Crystal, Space group, Case, Functional, Remark, Result, measured
Rb3S4Ta, #217, -, AM05, -, CBM effective mass 0.90 m_0, -
Cu2Ni5Ru, #187, -, DFT-r2SCAN, -, magnetic moment per atom 0.6 Bohr magnetons per atom, -
GaIn7S4Se4, #156, -3% biaxial strain in the (0001) plane, r2SCAN+D3(BJ), -, a-axis length 3.790 Å; c-axis length 33.74 Å; theoretical density 5.213 g/cm3; mean nearest-neighbour (NN) spacing 2.535 Å; min. Ga–1NN distance 2.397 Å; maximum first-shell bond length around gallium 2.613 Å, -
Au3Mn2, #139, +1% biaxial strain in the (001) plane, DFT-PBEsol, -, magnetic moment per atom 1.6 Bohr magnetons per atom, -
brownmillerite Ba2In2O5, -, +1% uniaxial strain along [010], DSH, -, theoretical direct band gap 3.123 eV, "Ba2In2O5 (Ima2): optical gap = 2.94 eV (at an unstated temperature, by diffuse reflectance spectroscopy, on a polycrystal)"
InS6Y3, #36, -0.75% uniaxial strain along [100], DFT-PBEsol, -, strain energy 0.494 meV atom⁻¹; applied uniaxial stress (σ > 0 for tension) -0.873 GPa, -
AgAl3, #59, -, DFT (LDA), -, average DOS within approximately ±0.2 eV of the Fermi level 0.300 states/eV per atom, -
Au3In3Ni4, #10, -, MS1, -, mean atomic volume 16 Å³/atom, -
LaOsRuSi2, #119, -, DFT-PBEsol, -, softest optical mode frequency at q = 0 (negative if unstable) 118.2 cm^-1, -
Bi3Se3O2, I4/mmm, at 6 GPa, GAM, -, theoretical VBM–CBM gap 0.3 eV, -
In3AsSb2, Cm, -, DFT-PBEsol, -, a-axis length 6.537 Å; cell length b 5.694 Å; c-axis length 8.401 Å; theoretical density 7.269 g/cm3; mean nearest-neighbour (NN) spacing 2.887 Å; angle β between the conventional lattice vectors a and c 104.4 °, -
C4H8N3O4As, #1, -, TASK, doubtful, directionally averaged hole effective mass (harmonic mean) 6.810 m_0, -
MnZn3Te4, R3m, spins up-up-down, LDA+U, -, magnetic moment per atom 0.2 Bohr magnetons per atom, -
TaAsSe, P4/nmm, on the lattice of UAsSe, DFT-PBEsol, -, mean nearest-neighbour (NN) spacing 2.795 Å; average distance from the Ta site to its 9 nearest neighbors 2.895 Å, -
Hf3Si4Ta4Ti, #38, -2% biaxial strain in the (001) plane, DFT-HSE06, -, average DOS within approximately ±0.4 eV of the Fermi level 0.416 states/eV per atom; strain energy 16.95 meV atom⁻¹; mean in-plane stress (negative in compression) -8.389 GPa, -
In3SbAs2, Imm2, -, DFT-PBEsol, -, theoretical VBM–CBM gap 0.0 eV, -
Li2NaRh3S6, #148, -0.8% uniaxial strain along [0001], DFT (LDA), -, theoretical direct band gap 0.913 eV, -
BaGe7P10, #1, -, PET-MAD-S 1.6+D3(BJ) (machine-learned potential), -, Voigt–Reuss–Hill shear modulus 32.03 GPa; E_Hill 78.61 GPa; Poisson's ratio from the Hill-averaged bulk and shear moduli 0.227; aggregate compressional wave velocity V_P 4.719 km s⁻¹; polycrystalline shear wave velocity 2.804 km s⁻¹; Debye temperature from elastic wave velocities 331.7 K, -
NbN, Cmcm, -, MACE-MPA-0 (machine-learned potential), -, formation energy from the elements -1.0 eV per atom, NbN (phase not stated): formation enthalpy = -59 kcal/mol (298 K)
monoclinic NiO4W, -, +3% uniaxial strain along [010], DFT-PBEsol, -, mean atomic volume 11 Å³/atom, unstrained NiO4W (P2/c): volume = 10.65 Å³/atom (diffraction)
Ag2Cs3KSb2, #6, -, DFT-HSE06, -, theoretical density 4.513 g/cm3; mean nearest-neighbour (NN) spacing 3.272 Å; a-axis length 6.902 Å; cell length b 6.718 Å; c-axis length 7.421 Å; angle β between the conventional lattice vectors a and c 106.4 °, -
C8H5FN4, #2, at 3 GPa, HSE06+D3(BJ), -, theoretical direct band gap 3.818 eV, -
PuPt, R-3m, -, DFT-r2SCAN, not the ground state, formation energy from the elements -0.5 eV per atom, -
MoP, #194, "+2% biaxial strain in the (0001) plane, other dimensions held", DFT-PBEsol, -, theoretical VBM–CBM gap 0.0 eV, "unstrained MoP (P-6m2): band gap = 0 eV (a metal, no gap)"